Simulation summary

1. pyrite-type magnesium fluoride: r²SCAN+rVV10 elastic shear modulus 64 GPa, tensile modulus 164 GPa; vs measured: MgF2 (P42/mnm): shear modulus = 54.7 GPa (298 K, ultrasonic pulse superposition), Young's modulus = 110 GPa
2. Y₃N₂ (R3̄m, rhombohedral): optB86b-vdW ρ 5.38 g cm⁻³, energy above the lowest-energy combination of other phases 43 meV per atom, DOS at the Fermi level 0.71 per eV per atom
3. Y₃ScO₆ (Ia3̄, cubic): DFT-HSE06 calculated minimum direct band gap 5.37 eV, calculated SOC-corrected band gap 5.35 eV
4. Ta₂W₄Mo (R3̄m, rhombohedral), (101̄7) surface plane: DFT-r2SCAN WF 4.78 eV
5. AgZnInSe₃ (Cm, monoclinic), point defect C_Ag: r²SCAN+rVV10, against HSE06's band edges donor depth below Ec 0.75 eV, deepest defect level measured from the nearest band edge 0.20 eV
6. tricalcium aluminate (Ca₃Al₂O₆) (R3̄m, rhombohedral): DFT-HSE06 mean atomic volume 13.8 A^3/atom; vs measured: Ca3Al2O6 (Pm-3m): volume = 13.43 Å³/atom (diffraction)
7. tetragonal pentamolybdenum trisilicide (I4/mcm, tetragonal): DFT-r2SCAN ρ 8.23 g cm⁻³, energy above the lowest-energy combination of other phases -28 meV per atom, cohesive energy (E_coh) 5.67 eV atom⁻¹, DOS at the Fermi level 0.50 per eV per atom; vs measured: density = 8.24 g/cm³ (tetragonal)
8. epsilon-Cu3Sn (Pmmn): DFT-PBEsol ρ 9.30 g cm⁻³, energy above the lowest-energy combination of other phases 14 meV per atom, DOS at the Fermi level 0.25 per eV per atom; vs measured: density = 8.9 g/cm³ (orthorhombic Cu3Ti type)
9. AcH₂I (P3̄m1, trigonal), point defect V_H: the study of a defect (r²SCAN+rVV10, against HSE06's band edges) E_form (mid-gap Fermi level, growth conditions favoring the defect) -0.06 eV
10. hR24-tungsten triboride: DFT-r2SCAN calculated bandgap energy 0.00 eV
11. Sc₄MgRh (F4̄3m, cubic), neutral point defect V_Sc: DFT-r2SCAN ΔM_tot per vacancy -4.67 μ_B
12. ordered Ge₀.₁₂₅Si₀.₈₇₅ (I2₁3, cubic): DFT-r2SCAN magnetic moment per atom 0.00 μB per atom
13. Mg₉V₁₀O₂₄ (P1̄, triclinic): r²SCAN+U mean atomic volume 10.6 A^3/atom
14. palladosilicide (palladium silicide): revTPSS ρ 9.63 g cm⁻³, DOS at the Fermi level 0.20 per eV per atom; vs measured: density = 9.589 g/cm³ (Fe2P type, X-ray density)
15. CaW₂O₆ (Imma, orthorhombic), spin-unpolarized: DFT-HSE06 calculated bandgap energy 0.00 eV
16. Al₄Bi₃As (I4̄2m, tetragonal): r²SCAN+rVV10 B0 53 GPa
17. AlB2-type vanadium diboride (P6/mmm, hexagonal), (101̄1) surface plane, slab: large: RPBE oxygen adsorption energy calculated with the RPBE functional -1.037 eV
18. Mn₄FeSi₃ (P3̄1m, trigonal): DFT-r2SCAN lowest formation energy of an AB + BA antisite defect pair 0.16 eV
19. NiOsSb₄ (P2/m, monoclinic): DFT-r2SCAN formation energy from the elements -0.09 eV atom⁻¹
20. Y₃Te₄ (C2/m, monoclinic): r²SCAN+rVV10 elastic shear modulus 28 GPa, tensile modulus 69 GPa
21. AuSi15C16 (Cm): DFT-r2SCAN elastic shear modulus 177 GPa, tensile modulus 419 GPa
22. Ba₃Sb₂O (Pbam, orthorhombic), (010) surface plane: HSE06, as a correction to r²SCAN+rVV10 HSE06 ionization potential 1.93 eV, HSE06 electron affinity of the most stable surface 0.98 eV
23. BeIn₂Se₄ (I4̄2m, tetragonal), (103) surface plane: r²SCAN+rVV10 surface formation energy 0.55 J/m2
24. Ti₂Ta₃Mo₄ (I4/mmm, tetragonal): DFT-r2SCAN B0 201 GPa
25. Zn₂InGaO₅ (P6₃/mmc, hexagonal): DD-RSH-CAM with spin-orbit coupling calculated bandgap energy 4.52 eV; vs measured: band gap = 3.16 eV (powder, diffuse reflectance)
26. Mg7Mn(O2)8 (R-3): DFT-r2SCAN (remark: the magnetic order is undecided) magnetic moment per atom 0.21 μB per atom
27. Ta2P4O15 (P21): an optimally tuned hybrid (PBE-based, with a spin-orbit correction) calculated difference between the minimum direct gap and the fundamental gap with the optimally tuned hybrid functional 0.02 eV
28. Pt3Ge (I4/mcm), (101) surface: RPBE oxygen adsorption energy calculated with the RPBE functional 1.61 eV, ΔE_ads(CO) at the RPBE level -1.44 eV, RPBE adsorption energy difference ΔE_O − ΔE_CO 3.05 eV
29. Hf₁₅WO₃₂ (Cm, monoclinic): DFT-r2SCAN mean atomic volume 9.9 A^3/atom
30. Ti₈O₁₃ (R3̄, rhombohedral): r²SCAN+rVV10 B0 182 GPa
31. Ca2Sb2O7 (Fd-3m): r²SCAN+rVV10 B0 167 GPa; vs measured: Ca2Sb2O7 (Imma): bulk modulus = 154.6 GPa (295 K, high-pressure X-ray diffraction to 9.23 GPa)
32. K₂Zn₃Se₄ (Ibam, orthorhombic), neutral point defect V_Zn: r²SCAN+rVV10 ΔM_tot per vacancy 0.00 μ_B